| Crystal | Space group | System | expt. | Functional | Remark | Result |
|---|---|---|---|---|---|---|
| Ag₄In | #187 | - | - | r2SCAN+rVV10 | - | density of states N(E) averaged over approximately EF ± 0.2 eV 0.239 states/eV per atom |
| Li₂Pd₃SN₈ | #166 | - | - | PBE | - | crystallographic density Dx 5.214 g/cm^3; avg. NN distance rNN 1.896 Å; cell length a 6.100 Å; c-axis length 14.15 Å; average N-site bond length (first coordination sphere) 1.917 Å |
| AuNi₂Sn | #187 | cell parameters taken from AuCu₂Sn | - | r²SCAN | - | density of states N(E) averaged over approximately EF ± 0.2 eV 0.572 states/eV per atom; mean magnitude of the group velocity on the Fermi surface 4.324 10⁵ m/s |
| ordered CuIn₀.₅Al₀.₅O₂ | #164 | - | - | PBEsol | - | E_form -1.57 eV atom⁻¹ |
| TaWCN | #25 | uniaxially strained by +3% along [001] | - | PET-OMat-S (machine-learned potential) | - | strain energy Es 16.73 meV atom⁻¹; axial stress under uniaxial loading (tensile positive) 16.22 GPa |
| W3MoSe8 | Pmm2 | +3.6% uniaxial strain along [010], other dimensions held | - | PBE+D3(BJ) | - | theoretical energy gap 0.99 eV |
| Li₄SrSe₂I₂ | #123 | - | - | PET-OMAD-S (machine-learned potential) | without LO-TO splitting | ω_max(Γ) 409 cm-1 |
| GaAl₂Sb₃ | #44 | uniaxially strained by -1% along [010] | - | AM05 | doubtful | effective mass of electrons 0.05 m₀ |
| MgSiAs₂O₈ | #38 | uniaxially strained by +2% along [010] | - | PET-MAD-S 1.6 (machine-learned potential) | - | mean atomic volume 11.3 Å^3/atom |
| VCl2 | C2/m | -3% biaxial strain in the (001) plane, other dimensions held | - | PBE+D3(BJ) | - | avg. NN distance rNN 2.425 Å; shortest center-to-vertex distance in the V coordination polyhedron 2.425 Å; longest V bond length in the first coordination shell 2.433 Å |
| TlRbNiF₄ | #107 | - | - | LDA+U | - | direction-averaged hole mass mh (harmonic mean) 1.579 m₀; largest atomic spin magnetic moment 1.774 Bohr magnetons |
| MgLa₆Al | #123 | - | - | PBEsol | - | density of states N(E) averaged over approximately EF ± 0.2 eV 1.285 states/eV per atom |
| ordered Sb₀.₅P₀.₅AsGa | #8 | - | - | PET-OMAD-S (machine-learned potential) | without LO-TO splitting | ω_max(Γ) 342 cm-1 |
| ordered AlSe₀.₅S₀.₅ | #186 | - | - | PBE+D3(BJ) | - | C13 9.65 GPa; C33 37.84 GPa; C44 8.68 GPa; Voigt-Reuss-Hill Poisson ratio ν_VRH 0.251 |
| MAX-phase Ti₂CGe | - | uniaxially strained by +1% along [0001] | - | SevenNet-l3i5 (machine-learned potential) | - | strain energy Es 0.661 meV atom⁻¹; axial stress under uniaxial loading (tensile positive) 1.567 GPa |
| HfRu₃AlN₃ | #187 | - | - | r²SCAN | doubtful | E_form -0.32 eV atom⁻¹ |
| Pd3P | Pnma | +1.6% uniaxial strain along [010], other dimensions held | - | PET-OMAD-S (machine-learned potential) | - | strain energy Es 2.672 meV atom⁻¹; axial stress under uniaxial loading (tensile positive) 3.631 GPa |
| tantalum(III) nitride | #194 | - | - | optB88-vdW | - | density of states N(E) averaged over approximately EF ± 0.2 eV 0.264 states/eV per atom |
| Mg₄HfSnO₈ | #10 | - | - | MACE-MPA-0 (machine-learned potential) | - | arithmetic mean of the Voigt and Reuss shear moduli 79.11 GPa; Hill-averaged Young's modulus 200.4 GPa; Voigt-Reuss-Hill Poisson ratio ν_VRH 0.267; aggregate compressional wave velocity VP 6.829 km s⁻¹; vt (polycrystal) 3.851 km s⁻¹; θD^el 563.2 K |
| SnSb₂Te₄ | - | two-dimensional (2D) nanosheet, biaxial in-plane strain ε = -1.5% | - | HSE06@PBE | - | ionization energy 4.55 eV |
| NbMo₃C₂N₂ | #6 | -2.4% biaxial strain parallel to (010), zero out-of-plane strain | - | LDA (VWN) | - | theoretical energy gap 0.00 eV |
| ordered W₀.₅Mo₀.₅ | #25 | uniaxially strained by +2.4% along [010] | - | PBEsol | - | density of states N(E) averaged over approximately EF ± 0.2 eV 0.534 states/eV per atom; axial stress under uniaxial loading (tensile positive) 8.230 GPa |
| strontium orthoplumbate | #55 | - | band gap 1.75 eV (orthorhombic Pbam, powder, 300 K, UV-Vis diffuse reflectance) | PBE | - | theoretical minimum direct energy gap 1.759 eV |
| TaNb5N6 | Pmm2 | +1% biaxial strain in the (100) plane | - | PBEsol | - | mean atomic volume 10.7 Å^3/atom |
| MgCdSn2O6 | Pmn21 | - | - | LDA | - | effective mass of electrons 0.20 m₀ |
| WMoN2Cl2 | P-6m2 | - | - | vdW-DF-cx | - | density of states N(E) averaged over approximately EF ± 0.2 eV 0.693 states/eV per atom |
| rock-salt silver monochloride | #225 | - | band gap 3.0 eV | LDA | - | theoretical energy gap 0.61 eV |
| ordered In₀.₅Ga₀.₅P₀.₅As₀.₅ | #25 | - | - | PET-MAD-S 1.6+D3(BJ) (machine-learned potential) | without LO-TO splitting | ω_max(Γ) 325 cm-1 |
| 2H-germanium | - | - | Ge (P63/mmc): a = 3.986, c = 6.577 Å (nanostructure, synchrotron X-ray diffraction); Ge (fcc, Fd-3m): density 5.32 g/cm³ (293 K) | PBEsol | - | cell length a 3.999 Å; c-axis length 6.593 Å; crystallographic density Dx 5.282 g/cm^3; avg. NN distance rNN 2.453 Å; shortest center-to-vertex distance in the Ge coordination polyhedron 2.453 Å; longest Ge bond length in the first coordination shell 2.467 Å |
| CuNi | #187 | P = 5 GPa | - | r²SCAN | doubtful | magnetic moment 0.15 μB per atom |
| NbWTe₄ | - | two-dimensional (2D) nanosheet, uniaxially strained in-plane by +1.5%, normal to a shortest lattice vector | - | PBEsol | - | E_vac − EF 5.00 eV |
| PbSiGe₂ | #115 | - | - | PET-OMAD-S (machine-learned potential) | - | arithmetic mean of the Voigt and Reuss shear moduli 24.47 GPa; Hill-averaged Young's modulus 63.85 GPa; C11 90.36 GPa; C12 35.82 GPa; C13 39.70 GPa; C33 79.61 GPa |